| compound | space group | case | method | result | expt. |
|---|---|---|---|---|---|
| hcp Ag | - | +1% biaxial strain parallel to (0001) | GFN1-xTB (tight binding) | volume 19.1 Å³/atom | unstrained Ag (P63/mmc): volume = 17.81 Å³/atom (diffraction) |
| tetragonal YScAl₂N₄ | P4mm | - | HSE03 | theoretical smallest direct gap 1.053 eV | - |
| B20 PtAl | P2₁3 | - | DFT (PBEsol) | electron-phonon coupling constant λ 0.165; electrons' mean free path at 300 K 17.66 nm | - |
| zinc-blende BeS | - | - | DFT (r2SCAN) | volume 14.5 Å³/atom | - |
| pyrite-type MgTe₂ | - | - | LAK | hole mass (harmonic mean over directions) 0.571 m_e | - |
| TiCuAl2 | P3m1 | - | DFT (PBEsol) | density 4.617 g/cm³; mean distance to the nearest neighbour 2.658 Å; lattice constant a 2.801 Å; lattice constant c 8.754 Å; mean distance from the Cu site to its 12 nearest neighbours 2.719 Å | - |
| InAl3As4 | P-43m | - | DFT-LDA | electron effective mass 0.27 m_e | - |
| half-Heusler ScPdSb | - | at a pressure of 1.5 GPa | DFT (PBEsol) | theoretical smallest direct gap 1.228 eV | - |